We ran rVV10 on InGa2TeSe2 in P3m1 and found that its V/N is 29 Å³ per atom.

When monoclinic Sr₂Bi₂O₂Te₃ in #12 is calculated with DFT-PBEsol, the V/N is 27 Å³ per atom.

When Sc2InAlN4 in R-3m (+2% uniaxial strain along [0001]) is calculated with DFT-PBEsol, the V/N is 11 Å³ per atom.

When zinc-blende SiGe in #216 is calculated with WC, the V/N is 21 Å³ per atom.

When tetragonal Ti₂Ag in #139 (+2% [100] uniaxial strain) is calculated with DFT-r2SCAN, the V/N is 17 Å³ per atom.

We ran DFT-PBEsol on ThCr2Si2-type BaRu₂As₂ and found that its V/N is 21 Å³ per atom.

We ran DFT (LDA) on In2Al5As4P3 in R3m and found that its V/N is 23 Å³ per atom.

We ran DFT (LDA) on CdSe in P3121 and found that its V/N is 23 Å³ per atom. When CdSe (P63mc) is measured, the volume is 28.05 Å³/atom (diffraction).

We ran DFT-r2SCAN on rhombohedral Hf₂Cr₃Pt in #166 and found that its V/N is 15 Å³ per atom.

We ran DFT-r2SCAN on monoclinic Ba₂LaNbO₆ in #12 (+2% [100] uniaxial strain) and found that its V/N is 16 Å³ per atom. Experiment gives unstrained Ba2LaNbO6 (C2/m) a volume of 15.61 Å³/atom (300 K, diffraction).

We ran MACE-MPA-0 (machine-learned potential) on orthorhombic Al₄TiGeO₁₀ in #38 and found that its V/N is 10 Å³ per atom.

We ran DFT-PBEsol on tetragonal Mg₃Y in #139 and found that its V/N is 24 Å³ per atom.